Computed values

FeO2 [I-42d]
functional: HSE06 hybrid DFT
calculated E_gap: 1.06 eV

orthorhombic HoMnPS [Pmn21, No. 31]
functional: r2SCAN+rVV10
atomic volume: 21.6 Å³ per atom

Cr8GaGe3C4 [P63/mmc]
functional: r2SCAN meta-GGA
atomic volume: 11.7 Å³ per atom

tetragonal Fe2PTc [I-4, No. 82]
functional: r2SCAN meta-GGA
atomic volume: 12.1 Å³ per atom

triclinic Cr3NiO6 [P-1, No. 2]
functional: r2SCAN+U
crystal density: 5.34 g/cm³
signed distance to the hull of all other phases (positive above): 31 meV/atom

Fe3Co4B3 [P63mc]
functional: r2SCAN meta-GGA
largest atom-resolved magnetic moment: 2.57 Bohr magnetons
volume magnetization μ0M: 1.56 T
magnitude of the spin polarisation of the Fermi-level density of states: 35 %
E(lowest non-FM order) − E(FM): 108 meV per magnetic atom

NdCu3Fe4O12 [Im-3]
functional: r2SCAN+U
remark: 4f moments left out
magnetic moment: 0.00 μ_B/atom

orthorhombic KLaO6Re2 [Cmmm, No. 65]
functional: HSE06 hybrid DFT
calculated smallest valence-to-conduction band separation at the same k-point: 2.64 eV
crystal density: 8.60 g/cm³
signed distance to the hull of all other phases (positive above): 101 meV/atom

MnWO4(SeO3) [P-3]
functional: r2SCAN+U+rVV10
largest atom-resolved magnetic moment: 2.58 Bohr magnetons
E(lowest non-FM order) − E(FM): -5 meV per magnetic atom

triclinic Mg2Sc2Te5 [P-1, No. 2]
functional: r2SCAN+rVV10
magnetic moment: 0.00 μ_B/atom

rutile cobalt(II) fluoride
functional: HSE06 hybrid DFT
atomic volume: 11.8 Å³ per atom
experiment: volume 11.69 Å³/atom (diffraction)

tetragonal Al6MnPd2 [I4/mmm, No. 139]
functional: r2SCAN meta-GGA
modulus of elasticity in shear: 31 GPa
Young's modulus: 85 GPa